First-principles data

Task: estimate the PBEsol result for K4HgP2 [R-3m].
Answer: conduction-band effective mass 0.29 m0

Q: What does MACE-MPA-0 (machine-learned potential) give for GaAl6P7 [R3m] (remark: without LO-TO splitting)?
A: The highest phonon wavenumber at q = 0 (without LO–TO splitting) is 449 cm-1.

Experimentally, unstrained BaTiO3 (tetragonal perovskite, P4mm) has a highest zone-centre phonon of 520 cm⁻¹ (powder, 300 K, Raman spectroscopy).
Task: estimate the PBE result for cubic barium titanate (+1% (001) biaxial strain) (remark: without LO-TO splitting).
Answer: highest phonon wavenumber at q = 0 (without LO–TO splitting) 451 cm-1

Q: What does PBE give for Ti2MoCN2 [Imm2]?
A: The enthalpy of formation is -1.10 eV per atom.